DFT results

* CsPbCl3 (cesium lead chloride) in Pm-3m, No. 221, at the lattice parameters of CsPbBr3: DFT (PBEsol) calculated band gap 2.47 eV
* W2SSe3 in C2/m, No. 12: r2SCAN+D3(BJ) calculated band gap 1.06 eV
* ScPb2NbO6 in Amm2, No. 38, +1% (001) biaxial strain: PBE0 calculated band gap 4.47 eV; vs experiment: unstrained ScPb2NbO6 (alloy, Pm-3m): band gap 3.2 eV (optical absorption edge)
* BaSnF6 (barium hexafluorostannate) in R-3, No. 148: HSE06@PBE calculated band gap 7.94 eV
* Zn2Al2O5 in P63/mmc, at 4 GPa: hybrid DFT (HSE06) calculated band gap 3.97 eV
* PrN (praseodymium nitride) in Fm-3m, No. 225: HSEsol calculated band gap 0.00 eV; vs experiment: smallest direct gap 1.03 eV (optical absorption edge)
* Mo3VSe4Te4 in Cm, No. 8, +1% uniaxial deformation along [100]: vdW-DF-C09 calculated band gap 0.00 eV
* WMo3S7Te in P3m1: HSE06@PBE calculated band gap 0.85 eV
* MoSeTe in P-6m2, No. 187: GLLB-SC calculated band gap 0.65 eV
* ScInB2O6 in R-3, No. 148, +2.4% uniaxial deformation along [1-100]: DFT (PBEsol) calculated band gap 3.95 eV
* SnGeSi6O16 in C2, No. 5, +2% (010) biaxial strain: HSE06@PBE calculated band gap 5.83 eV
* Zr2S3Se in P3m1, on the lattice of Sn2S3Se: optB88-vdW calculated band gap 0.60 eV